Simulation summary

compound & space group & experiment & theory & average volume per atom [Å³/atom] \\
\hline
IrSnO4 & Cmmm & - & SevenNet-l3i5 (machine-learned potential) & 11.9 \\
cubic ordered In$_{0.25}$Ga$_{0.75}$Sb & P$\bar{4}$3m & - & PET-OMat-S (machine-learned potential) & 31.6 \\
tetragonal LiAg & P4/mmm & LiAg (Pm-3m): volume = 15.90 Å³/atom (diffraction) & DFT-PBEsol & 15.2 \\
orthorhombic BiSbO$_2$Br$_2$ & Imma & - & DFT (LDA) & 19.3 \\
cubic ordered Al$_{0.75}$Ga$_{0.25}$P & P$\bar{4}$3m & - & MS2 & 20.6 \\
monoclinic FeCo$_2$Se$_4$ & C2/m & - & DFT-PBE & 16.6 \\
monoclinic Ag$_3$Cu$_2$Cl$_5$ & C2/m & - & DFT-PBE & 22.3 \\
tetragonal CuI (cuprous iodide) & P4/nmm & CuI (F-43m): volume = 27.74 Å³/atom (diffraction) & PBE+D3(BJ) & 25.4 \\